Simulation summary

Crystal; Space group; Case; Functional; Remark; Result; experiment
Cs2IBr; Fm-3m, #225; -; GW (G0W0 from PBE); -; calculated lowest direct bandgap 6.250 eV; -
NiCu2Hg; P4/mmm; -; MACE-MPA-0 (machine-learned potential); without LO-TO splitting; highest optical phonon frequency at Γ 197 cm⁻¹; -
ZrTiS4; P-3m1; +2.4% biaxial strain in the (0001) plane, other dimensions held; LDA; -; "strain energy 11.96 meV/atom; mean in-plane stress σ_∥ (positive = tensile) 4.052 GPa"; -
CuZr; Pm-3m; +3% biaxial strain in the (111) plane; r2SCAN; -; wavenumber of the lowest-lying optical phonon at the Brillouin zone centre (negative if imaginary) 131.7 cm⁻¹; -
MgCdAl4O8; F-43m; -; LDA; -; electron band mass 0.35 m0; -
InGa2AlP4; Pm, #6; uniaxial strain ε = +2% along [001]; PBE; -; electron band mass 0.19 m0; -
Cd2WMoO8; P2, #3; uniaxial strain ε = +1.2% along [001]; PBEsol; -; volume per atom 12.5 A^3/atom; -
InGa2Al3N6; Cm, #8; -; PET-OMat-S (machine-learned potential); -; volume per atom 11.8 A^3/atom; -
WNbCrN3; R32, #155; -; PBEsol; -; net magnetization 0.24 Bohr magnetons per atom; -
WMo2S6; -; sheet, biaxially strained in plane by +2.4%; PBE; -; electron band mass 0.36 m0; -
rhombohedral bismuth ferrite; R3c, #161; P = 2 GPa; r2SCAN; -; net magnetization 0.00 Bohr magnetons per atom; BiFeO3 (perovskite): saturation moment per atom = 0.01 μB (in a saturating field, 5 K, weak ferromagnetism of canted antiferromagnet, epitaxial film, SQUID magnetometry)
CuBi; R-3m, #166; with the lattice vectors of CuIn; rSCAN; -; "DOS within ~0.2 eV of E_F 0.313 states/eV per atom; average band velocity magnitude at E_F 13.75 10⁵ m/s"; -
zinc-blende gallium nitride; F-43m, #216; -; optB88-vdW; -; bulk elastic modulus 160 GPa; GaN (hexagonal, P63mc): bulk modulus = 210 GPa (Voigt average of measured single-crystal stiffnesses)
CsTi2CP; P4mm, #99; -; LDA; -; formation energy -0.44 eV/atom; -
Mg2TiGeO6; R3, #146; -; PBEsol; -; electron band mass 1.36 m0; -
RuCo3Si4; R3, #146; (0001) plane strained biaxially by +2%, remaining dimensions unchanged; PBE; -; "mean nearest-neighbor separation 2.337 Å; minimum first-shell coordination distance d_min of Co 2.314 Å; first-shell Co bond distance (max.) 2.850 Å"; -
YSc2N3; C2/m, #12; -; LDA; doubtful: it includes the strain energy of another functional's geometry; formation energy -2.27 eV/atom; -
Pb2TiSnO6; P4mm, #99; uniaxial strain ε = -3.6% along [001]; MACE-MPA-0 (machine-learned potential); -; "strain energy 3.655 meV/atom; uniaxial stress σ (positive in tension) -2.803 GPa"; -
InAlAs2; P4/mmm, #123; -; LDA; -; bulk elastic modulus 81 GPa; -
SnPtS4; P2/m; -1% biaxial strain in the (100) plane; LDA; doubtful: it includes the strain energy of another functional's geometry; strain energy -0.614 meV/atom; -
Ruddlesden-Popper strontium orthostannate; I4/mmm, #139; (001) plane strained biaxially by +1%, remaining dimensions unchanged; CHGNet 0.3.0 (machine-learned potential); -; "strain energy 1.990 meV/atom; mean in-plane stress σ_∥ (positive = tensile) 1.988 GPa"; -
CdHgBeTe3; P3m1, #156; uniaxial strain ε = +0.75% along [1-100]; RPBE; -; direction-averaged hole mass m_h (harmonic mean) 0.160 m0; -
ZrTiGe2; P4/mmm, #123; -; vdW-DF-cx; -; "DOS within ~0.2 eV of E_F 0.285 states/eV per atom; G_Hill 39.42 GPa; Young's modulus E in the Hill approximation 106.1 GPa; structural energy difference relative to the P-6m2 form 23.77 meV/atom"; -
WMoO6; P21/m, #11; +3% biaxial strain parallel to (001); HSE06@PBE; -; calculated energy gap 1.72 eV; -
rutile magnesium fluoride; -; uniaxial strain ε = -4.5% along [100]; WC; -; volume per atom 11.0 A^3/atom; unstrained MgF2 (P42/mnm): volume = 10.88 Å³/atom (diffraction)
In3Al2GaSe6; -; sheet; r2SCAN; doubtful; electron affinity (EA) 4.39 eV; -
ZrPbSe4; P-3m1, #164; -; PBE; doubtful: it includes the strain energy of another functional's geometry; formation energy -0.69 eV/atom; -
NbO2 (niobium dioxide); P42/mnm, #136; with the lattice vectors of IrO2; PBEsol; -; "mean nearest-neighbor separation 1.939 Å; mean distance d_avg of the 6 nearest atoms from the Nb site 1.983 Å"; -
Zr2WVO8; Cmmm, #65; -0.5% biaxial strain parallel to (001); HSE06; -; net magnetization 0.25 Bohr magnetons per atom; -
Ge2SSe; R-3m, #166; -; r2SCAN; -; volume per atom 20.7 A^3/atom; -
MnAu2; I4/mmm, #139; (001) plane strained biaxially by +3%, remaining dimensions unchanged; PBE; -; net magnetization 1.37 Bohr magnetons per atom; unstrained MnAu2 (tetragonal, I4/mmm): saturation moment per atom = 1.13 μB (in a saturating field, field-induced ferromagnetic state, fields up to 300 kOe, pulsed-field magnetization)
GeC; -; sheet, +1.6% uniaxial strain along a shortest lattice vector, other dimensions held; HSEsol; -; electron affinity (EA) 2.59 eV; -